{"formula": "monoclinic Fe2 Ni1 Pd3", "sg": "C2/m", "xc": "EAM (force field)", "volume [Å³/atom]": 13.3}
{"formula": "monoclinic Ge1 Se8 Si2 Sn1", "sg": "C2", "case": "neutral vacancy on the tin sublattice (VSn), cell size N_atoms = 48", "xc": "DFT (r2SCAN)", "net spin moment of the cell [μB]": 2, "largest spin moment on one atom [μB]": 0.383}
{"formula": "RbGaPH", "sg": "P3m1", "case": "(11-20) surface, 3.9 Å film", "xc": "DFT (PBEsol)", "surface energy [J/m2]": 0.41}
{"formula": "(100) tetragonal Fe1 Ni1 Pt2 surface", "sg": "I-4m2", "case": "7.4 Å thin film", "xc": "AM05", "net magnetic moment [μB/atom]": 1.12}
{"formula": "(001) cubic Sn1 Te8 Ti4 surface", "sg": "F-43m", "case": "11.2 Å thin film", "xc": "SevenNet-l3i5 (machine-learned potential)", "surface energy [J/m2]": 0.11}
{"formula": "orthorhombic In2 Ti1", "sg": "Cmmm", "xc": "DFT (r2SCAN)", "density of states within about 0.2 eV of the Fermi level [states/eV per atom]": 0.466}
{"formula": "tetragonal Ba1 Pt2 Zn2", "sg": "I4/mmm", "case": "potassium on the barium site (KBa), 1 out of 5", "xc": "DFT (r2SCAN)", "lattice constant a [Å]": 4.360, "lattice constant c [Å]": 10.88, "mean distance from the doped site to its 16 nearest neighbours [Å]": 3.417, "change in volume per atom [%]": -0.977}
{"formula": "monoclinic O6 Sr2 Te1 Zn1", "sg": "C2/m", "measured": "band gap 4.14 eV (powder, 298 K, diffuse reflectance)", "xc": "hybrid DFT (HSE06)", "calculated widest gap near the Fermi level [eV]": 3.464, "calculated gap between filled and empty levels [eV]": 3.464}
{"formula": "HfZrN2", "sg": "P63/mmc", "case": "(11-20) surface, 6.3 Å film", "xc": "hybrid DFT (HSE06)", "calculated band gap [eV]": 0.00}
{"formula": "Fe8Co5Ni3", "sg": "P4mm", "case": "Ru substituting for Fe (site 8 of 8), 12.5% Ru", "xc": "DFT (r2SCAN)", "lattice constant a [Å]": 2.847, "lattice constant c [Å]": 22.94, "mean distance from the doped site to its 14 nearest neighbours [Å]": 2.727, "change in volume per atom [%]": 1.422}
{"formula": "(001) tetragonal B1 Bi2 Sc4 surface", "sg": "I4/mmm", "case": "15.0 Å thin film", "xc": "DFT (LDA)", "work function [eV]": 2.99}
{"formula": "(001) orthorhombic La2 Mg1 surface", "sg": "Cmcm", "case": "14.3 Å thin film", "xc": "hybrid DFT (HSE06)", "remark": "doubtful: the cells may differ in a second way, such as a distortion that only some of them made, so their differences needn't come from the stated change", "density of states within about 0.2 eV of the Fermi level [states/eV per atom]": 0.892}
{"formula": "orthorhombic Be2 Cd3 S1 Se4", "sg": "Imm2", "xc": "DFT (PBEsol)", "volume [Å³/atom]": 22.5}
{"formula": "rhombohedral Pb4 Sb1 Se2 Sn4 Te5", "sg": "R3m", "case": "intermediate pair", "xc": "hybrid DFT (HSE06)", "remark": "doubtful: it includes the strain energy of another functional's geometry", "interaction energy of the pair (negative for attraction) [eV]": 0.051}
{"formula": "orthorhombic Ag2 Au6 Sn1", "sg": "Imm2", "xc": "SevenNet-l3i5 (machine-learned potential)", "formation energy [eV/atom]": -0.04}
{"formula": "hexagonal ordered GaTe0.5Se0.5", "sg": "P6_3mc", "case": "antimony on the tellurium site (SbTe), doped with 25% antimony and biaxially strained by +0.8% in the (0001) plane", "xc": "rev-vdW-DF2", "calculated gap between filled and empty levels [eV]": 0.000}